[r²SCAN, calibrated] cesium iron oxide (Cs2FeO4) (Pnma): ⁵⁷Fe isomer shift = -1.01 mm/s
[PBE0] Er3Al5O12 garnet: volume = 10.6 Å³ per atom; vs experiment: volume 10.78 Å³/atom (293 K, diffraction)
[HSE06] ZrSeS2 (P2_1/m), carriers: electrons: effective mass m* of electrons along the axis of smallest mass from the HSE06 hybrid functional = 0.39 m₀, largest principal electron effective mass (HSE06) = 5.16 m₀, assured DOS mass md* for electrons from HSE06 = 0.77 m₀, electron complexity factor (HSE06) = 4.7, assured electron complexity factor (HSE06) = 2.7, min[E_CB2(k) − E_CB1(k)] for k near the CBM (HSE06) = 0.26 eV
[r2SCAN] In2S (P-3m1), (02-21) surface: workfunction = 3.73 eV
[r2SCAN] Si3N4 (R3c): bulk elastic modulus = 239 GPa; vs experiment: Si3N4 (P63/m): bulk modulus 270 GPa (equation of state)
[r²SCAN+rVV10] Tl-Pb-Bi compound TlPb6Bi3 (R-3m): calculated density = 11.25 g cm⁻³, energy relative to competing phases = 63 meV per atom, cohesive energy (E_coh) = 2.81 eV atom⁻¹, electronic DOS g(EF) = 0.49 per eV per atom
[HSE06] chalcopyrite AgGaTe2: theoretical E_gap = 1.25 eV; vs experiment: band gap 1.32 eV
[DD-r²SCANH with spin-orbit coupling] zinc beryllium telluride (ZnBeTe2) (I-42d): theoretical E_gap = 2.76 eV
[r2SCAN] barium ruthenium antimonide (BaRu2Sb2) (I4/mmm): net magnetic moment μ = 0.00 Bohr magnetons per atom
[HSE06] Be2PN3 (Cc): volume = 7.7 Å³ per atom
[r²SCAN0] RbErO2 (R-3m) (remark: 4f levels left out): theoretical direct band gap = 6.41 eV
[PBEsol, with HSE06's band energies] GaAlP2 (P63mc), carriers: holes: hole mobility along the highest-mobility axis (full matrix elements) = 160 cm2/V·s, basal-plane hole mobility (tetragonal, trigonal or hexagonal crystal) = 160 cm2/V·s, hole mobility μh along the tetragonal, trigonal or hexagonal c axis = 110 cm2/V·s, hole weighted mobility μw (mobility × DOS mass^(3/2)) = 100 cm2/V·s, hole momentum relaxation time = 70 fs, absolute value of the Seebeck coefficient S at p = 10¹⁸ cm⁻³ (p-type, same model) = 440 μV/K
[r2SCAN] strontium nickel germanide (Sr2Ni5Ge3) (R-3m): theoretical E_gap = 0.00 eV
[r²SCAN+U] MgNiP2O7 (C2) (remark: without LO-TO splitting): highest optical phonon frequency at Γ = 1144 cm-1
[HSEsol] Na2In2Sb7As (P2_1/m): theoretical E_gap = 0.56 eV
[r2SCAN] cesium barium chromium nitride (CsBaCrN3) (Cmce): formation energy per atom = -0.67 eV atom⁻¹
[r2SCAN] cesium bismuth indium chloride (CsBiInCl6) (F-43m): calculated density = 3.56 g cm⁻³, energy relative to competing phases = 114 meV per atom, cohesive energy (E_coh) = 2.85 eV atom⁻¹, electronic DOS g(EF) = 0.23 per eV per atom
[Boltzmann equation in the hybrid HSE06] layered LiCoO2 (R-3m), temperature: 300: HSE06 lattice thermal conductivity κ_lat at 300 K, averaged over x, y and z = 25.0 W m-1 K-1, LTC in the most thermally resistive direction at 300 K from the phonon Boltzmann equation at the HSE06 level = 7.57 W m-1 K-1, κph anisotropy ratio (max/min, 300 K, HSE06-BTE) = 4.44, average fractional linewidth Γ/ω at T = 300 K from the HSE06 phonon BTE = 1.74 %, wave-like tunneling fraction of κL at 300 K from the Boltzmann transport equation with HSE06 = 0.93 %; vs experiment: thermal conductivity 4 W/(m K) (polycrystal, 280 K, steady-state)
[r2SCAN] Mg-Hg-Cd-Ga compound Mg4Hg2CdGa (I4/mcm): spectral bandwidth of optical hyperbolicity = 0.00 eV, C*ab = 2, CIE L* = 93, a* value = 0.00, b* (yellowness/blueness) = 2, plasma energy (minimum over polarisation directions) = 6.08 eV
[r2SCAN] lanthanum actinium beryllium oxide (LaAcBe2O5) (Cc): theoretical E_gap = 4.59 eV
[r²SCAN+U] strontium copper oxide (Sr2CuO3) (Immm): volume = 14.5 Å³ per atom; vs experiment: volume 14.54 Å³/atom (diffraction)
[r²SCAN+rVV10] PoTe (Fm-3m): principal plasma energy ratio ħω_p,mid/ħω_p,max = 1, α_sol (flat surface) = 2 %, LSPR quality factor −ε′/ε″ (λ = 350 nm) = 15.24, spectral reflectance at 350 nm = 96 %, polarised reflectance contrast ΔR at 350 nm = 0 points
[HSE06] α-AgGaO2 (R-3m): volume = 12.0 Å³ per atom; vs experiment: AgGaO2 (Pna21): volume 13.59 Å³/atom (293 K, diffraction)
[r2SCAN] LiGaSi2As4 (211) (I-42m) (remark: may be polar): γ_surf = 0.71 J m-2